Crystal; Symmetry; Case; experiment; Theory; Electron affinity (EA) [eV]
BN; Fmm2; sheet, 2 layers; BN (cubic, F-43m): electron affinity = -0.3 eV; LDA; 2.10
anhydrite (CaO₄S); Cmcm, #63; (100) surface plane, 3.5 Å film; -; r2SCAN; 1.59
ordered Sb₂Se₁.₅Te₁.₅ (010); C2/m, #12; 4.2 Å film; -; LDA; 3.96
InAs; -; (110) film, about 9 Å thick, with P for the outermost As; -; PBE0@PBE; 3.69
HfZrO4; I41/a; (110) surface, 5.3 Å film; -; r2SCAN; 1.94
Br₆Cs₂Pt; -; (110)-oriented film, about 8 Å thick, with I for the outermost Br; -; r²SCAN+rVV10; 4.83
hexagonal-diamond Ge; P63/mmc; (10-10) surface, 10.4 Å film, hydrogen-capped; -; PBEsol; 3.62
N₂OSiTi (010); Cc, #9; 8.7 Å film; -; PW91; 3.26
β-Ga₂O₃ (100); C2/m, #12; 17.9 Å film; electron affinity = 4 eV (single crystal, (100) face, photoemission spectroscopy); PBEsol; 4.86
LiS₂Y (112̄0); R3̄m, #166; 7.7 Å film; -; PBEsol; 2.91
Bi₄S₆Sb₂Te₃; -; freestanding sheet; -; PBEsol; 4.89
ordered ZnS₀.₈Se₀.₂ (010); Cm, #8; 3.8 Å film; -; PBE; 2.96